Calculated properties

r2SCAN gives cubic Sc2RuNi [Fm-3m] a density of states within about 0.4 eV of the Fermi level of 0.418 states/eV per atom. r2SCAN predicts that LaScPt2O8 [P-1] has a formation energy of -1.62 eV/atom. SCAN+rVV10 predicts that a neutral Ac interstitial in NaAcTe2 [R-3m] (28-atom cell, from the pure elements) (remark: doubtful: it includes the strain energy of another functional's geometry) has a formation energy of 0.84 eV. HSE06 gives the (11-20) surface of CaLaPTe [R3m] (10.8 Å film) a surface energy of 0.92 J/m2. HSE06 gives Y4SnSbS2 [P2/m] a density of states within about 0.4 eV of the Fermi level of 0.273 states/eV per atom, a shear modulus (Hill average) of 43.62 GPa, a Young's modulus (Hill average) of 108.5 GPa, a highest zone-centre vibration of the computed cell of 241.7 cm⁻¹, a Poisson's ratio (Hill average) of 0.244 and a longitudinal speed of sound in a polycrystal of 4.883 km/s. PBEsol predicts that a C(N) center in tetragonal UNCl [P4/nmm] (1/8 substitution) has a net spin moment of the cell of 14.98 μB and a largest spin moment on one atom of 1.527 μB. MACE-MPA-0 (machine-learned potential) gives tetragonal Rh4Pt5Zn [P4/mmm] a bulk modulus of 233 GPa. Experimentally, AgGaS2 (Pna21) has a band gap of 2.7 eV (nanostructure, 295 K, optical absorption). LDA gives orthorhombic AgGaS2 [Pna21] a calculated smallest direct gap of 0.903 eV. rVV10 predicts that a Se(Sn) (q = 0) center (site 2 of 4) in trigonal Sn4GeS4Se6 [P3m1] (supercell size: 45 atoms, reference: pure elements) has a formation energy of 1.30 eV. PBEsol gives a neutral O vacancy (site 1 of 2) in La4Cu3S4O4 [Fmm2] (30-atom cell, from the pure elements) (remark: doubtful: it relaxed to a cell whose proportions differ from the given one's by over 8%) a formation energy of 3.33 eV. r2SCAN predicts that Al substituting for Si in Pd5Si [Cmcm] (1 in 6) has a lattice constant a of 2.888 Å, a lattice constant b of 15.78 Å, a lattice constant c of 7.695 Å, a mean distance from the doped site to its 8 nearest neighbours of 2.532 Å and a change in volume per atom of 0.115 %. PBEsol predicts that monoclinic HfTa2WC4 [Cm] has a bulk modulus of 331 GPa. rMS-RPBEl predicts that a (100)-oriented film of Ag5Al3 (t_film ≈ 9 Å, surface ∥ parent {103}_tet) has a work function of 4.15 eV. r2SCAN+rVV10 gives a Va(As) (q = 0) center (site 3 of 3) in orthorhombic Al7P3As3Sb [Imm2] (supercell size: 28 atoms, reference: pure elements) (remark: doubtful: it includes the strain energy of another functional's geometry) a formation energy of 4.42 eV. SevenNet-0 (machine-learned potential) predicts that a Va(La) (q = 0) center (3-fold site) in tetragonal La8Ge5Sn [I-4] (supercell size: 28 atoms, reference: pure elements) has a formation energy of 2.09 eV. r2SCAN+SOC gives a Bi(S) center in tetragonal PdPt3S4 [P42/m] (1/16 substitution) (remark: doubtful: it includes the strain energy of another functional's geometry) a substitution energy of 2.73 eV.